First-principles data

## orthorhombic BaYCuTe3 (barium yttrium copper telluride) in Cmcm
r2SCAN results
atomic volume: 31.6 Å3/atom
experiment: volume 30.44 Å³/atom (diffraction)

## monoclinic BaSrBiInO6 in Pc
r2SCAN results
atomic volume: 14.7 Å3/atom

## orthorhombic BaCe2ZrN4 (barium cerium zirconium nitride) in Cmmm
r2SCAN results
atomic volume: 16.1 Å3/atom

## Heusler Cu2ZrAl in Fm-3m
r2SCAN results
atomic volume: 14.9 Å3/atom